Computed values

DFT-LDA gives LiLaSn2O6 in Pmm2 a density ρ of 6.144 g cm⁻³, a mean nearest-neighbour distance of 2.074 Å, a lattice parameter a of 4.014 Å, a b-axis length of 8.091 Å, a lattice parameter c of 3.988 Å and a mean distance between the lithium site and the 2 closest atoms of 2.020 Å.
HSE03 predicts that a two-dimensional (2D) nanosheet of Mn2AsPSe6 has a largest local magnetic moment (spin contribution) of 4.167 μB.
PET-MAD-S 1.6+D3(BJ) (machine-learned potential) gives orthorhombic TiMoN2F4 in Amm2 (remark: without LO-TO splitting) a highest optical phonon frequency at Γ of 1101 cm-1.
SevenNet-0 (machine-learned potential) gives orthorhombic KInCu2O4 in Amm2 (remark: without LO-TO splitting) a highest optical phonon frequency at Γ of 602 cm-1.
r2SCAN meta-GGA gives Sn2SiGeO8 in Pmmm (-0.5% uniaxial strain along [100]) a mean atomic volume of 10 A^3/atom.
HSE06@PBE gives Cs2LiSbI6 in Fm-3m a calculated VBM–CBM gap of 2.2 eV.
SevenNet-l3i5 (machine-learned potential) gives GaWN2 in P63/mmc a formation enthalpy of -0.2 eV atom⁻¹.
r2SCAN meta-GGA predicts that orthorhombic Li2SO4 in Fddd has a mean atomic volume of 10 A^3/atom. Measurements on Li2SO4 (P21/c) find a volume of 11.70 Å³/atom (diffraction).
r2SCAN meta-GGA predicts that cubic CuCd in Pm-3m ((001) plane strained biaxially by +0.5%) has a mean atomic volume of 16 A^3/atom.
DFT (PBE) gives Ti2CSn MAX phase in P63/mmc a DOS near EF (about ±0.2 eV) of 0.475 states/eV per atom.
r2SCAN meta-GGA gives BaFePO5 in C2 a largest local magnetic moment (spin contribution) of 3.920 μB.
DFT (PBE) predicts that hexagonal Tm2NdCo11C4 in P6/mmm has a mean atomic volume of 12 A^3/atom.
r2SCAN meta-GGA predicts that orthorhombic NbWCN in Pmma has a lattice parameter a of 5.548 Å, a b-axis length of 2.961 Å, a lattice parameter c of 5.126 Å, a density ρ of 11.94 g cm⁻³, a mean nearest-neighbour distance of 2.163 Å and a shortest center-to-vertex distance in the W coordination polyhedron of 2.150 Å.
SevenNet-l3i5 (machine-learned potential) gives tetragonal NbVCo3Cu3 in P-4m2 a formation enthalpy of 0.0 eV atom⁻¹.
DFT (PBE) gives tetragonal Zn4As2S in P4/mmm a mean atomic volume of 20 A^3/atom.
DFT-LDA gives MoRu2Ir2Al4 in P3m1 (+3% uniaxial strain along [0001], other dimensions held) a DOS near EF (about ±0.2 eV) of 0.719 states/eV per atom, an E_strain of 9.873 meV atom⁻¹ and an axial stress under uniaxial loading (tensile positive) of 6.497 GPa.